Simulation summary

tetragonal NbSiSb (#129) was studied in r²SCAN+rVV10, where its ρ equals 7.41 g cm⁻³, its formation energy with respect to competing phases equals -40 meV per atom, its atomization energy per atom equals 5.29 eV/atom and its density of states at the Fermi level equals 0.16 per eV per atom.
tetragonal BaRu₂Si₂ (#139) was studied in PBE, where its ΔE_f equals -0.61 eV/atom.
Within optB86b-vdW, 4Hc-tantalum diselenide is found to have a total magnetic moment per atom of 0.00 μ_B/atom.
SnSe with 40% SnS, doped with 10^20.3 cm⁻³ Na, grown at 400 °C with anion share 0.9 was studied in VASP (PBEsol with hybrid band edges), where its log10 of the free hole concentration p in cm⁻³ equals 20.30, its E_A − E_V equals 0.00154 eV, its log₁₀(solubility/cm⁻³) equals 19.83 and its dopant chemical potential relative to saturation equals 0.173 eV.
a (10-12)-oriented hexagonal BaAuSi surface (#194) was studied in PBE, where its surface energy σ equals 0.55 J m-2.
When GeI2 (P-3m1) is measured, the band gap is 2.59 eV (optical measurement). Within rev-vdW-DF2, GeI2 (R-3m) is found to have a calculated bandgap energy of 1.89 eV.
Hf2NbMo2C4 (C2/m) was studied in PBEsol, where its ΔE_f equals -0.64 eV/atom.
hexagonal tungsten telluride (#194) was studied in HSE06+D3, where its volume equals 23.0 Å3/atom.
the Ir/Co₃/Cu₂ heterostructure was studied in spin-polarised PBEsol, where its electron work function equals 4.62 eV and its W_sep of the cap equals 3.77 J m-2.
Within DD-RSH-CAM with spin-orbit coupling, Cs3TlCl4 (Im-3m) is found to have a calculated bandgap energy of 5.62 eV.
GaAs (dopant: Mg, doping density: 10^18.3/cm³, growth: 800 °C at anion share 0.94) was studied in VASP (PBEsol with hybrid band edges), where its log10 of the free hole concentration p in cm⁻³ equals 18.27, its E_A − E_V equals 0.0203 eV, its log10 of the compensating charge density in e/cm³ equals 17.1, its log₁₀(solubility/cm⁻³) equals 18.87 and its dopant chemical potential relative to saturation equals -0.244 eV.
a (0001)-oriented rhombohedral KTh₂PaAs₄ surface (#166) (alternative slab cut) was studied in r2SCAN, where its surface energy σ equals 0.76 J m-2.
Within r2SCAN, cubic MgIr₂Se₄ (#227) is found to have a ΔE_f of -0.64 eV/atom.
Within PET-MAD, in a cluster expansion on structures that the potential relaxed and DFT didn't, hexagonal Pd₆SiAs₂ (#189) (pair: As Si) is found to have a disordering temperature from a cluster expansion fitted to a machine-learning potential of 1453 K, an antisite concentration at 1000 K from a cluster expansion fitted to a machine-learned potential of 15.2 % and a cluster-expansion ordering energy based on a machine-learned interatomic potential of 27 meV per atom.
Within r2SCAN, YSb2O4Cl (P4/mmm) is found to have a ΔE_f of -2.20 eV/atom.
Within r2SCAN, trigonal strontium bromide (#164) is found to have a total magnetic moment per atom of 0.00 μ_B/atom.
hexagonal aluminum diboride (#191) was studied in r2SCAN, where its total magnetic moment per atom equals 0.00 μ_B/atom.
Pr2Co2I (P63/mmc) was studied in r2SCAN, where its volume equals 25.7 Å3/atom.
Within r²SCAN+rVV10, orthorhombic Sr₂ZrO₄ (#64) is found to have a ΔE_f of -3.46 eV/atom.
Within r2SCAN, CN|Si4|Br at +2% strain with 23.6×10¹² electrons per cm² is found to have a gate bias (V_G) of -1.63 V and a t_CET of 1.78 nm.
Nb–V_O–La complex (threefold O site) in polar-phase HfO₂ for Δμ(O) = −2 eV was studied in VASP (PBEsol, Makov-Payne), where its adiabatic detrapping energy of the first captured electron equals 2.36 eV, its ionic relaxation energy for the first excess electron equals 0.794 eV, its correlation energy (U) equals 0.794 eV and its binding energy equals 0.400 eV.
Within vdW-DF3-opt2, a (201)-oriented monoclinic TlBiCl₆ surface (#12) is found to have a surface energy σ of 0.19 J m-2.
Within r2SCAN, cubic PdGeP (#198) is found to have a volume of 17.2 Å3/atom.
Within r²SCAN+rVV10, cubic K₃Al₂As₃ (#216) is found to have a ρ of 2.12 g cm⁻³, a formation energy with respect to competing phases of 308 meV per atom, an atomization energy per atom of 2.84 eV/atom and a density of states at the Fermi level of 0.85 per eV per atom.
Within PBEsol, Sb/As-terminated Ge(111) (Sb:As = 2:1, ε = +0.7%) is found to have a grafting energy E_graft of -0.389 eV per site.
monoclinic Cd₂ZnTeO₆ (#14) was studied in HSE06, where its calculated minimum vertical gap between the valence and conduction bands equals 2.78 eV.
Measurements on KMgH3 (Pm-3m) find a volume of 13.04 Å³/atom (diffraction). Within r2SCAN, KMgH3 (Pm-3m) is found to have a volume of 12.7 Å3/atom.
Experimentally, CdGa2S4 (I-4) has a smallest direct gap of 3.25 eV (thiogallate, 300 K, forbidden transition, optical). cadmium thiogallate (CdGa₂S₄) was studied in HSE06, where its calculated minimum vertical gap between the valence and conduction bands equals 3.30 eV.
Within r²SCAN+rVV10, a (100)-oriented orthorhombic BaPbTi₂O₆ surface (#38) is found to have a surface energy σ of 1.16 J m-2.
Within r2SCAN, tetragonal Ba₂ScNbO₆ (#123) is found to have a volume of 14.0 Å3/atom.
Within r2SCAN, rhombohedral K₃Bi₄Te₈ (#166) is found to have a ΔE_f of -0.58 eV/atom.
Within r2SCAN, orthorhombic Li₃AgCl₄ (#65) is found to have a total magnetic moment per atom of 0.00 μ_B/atom.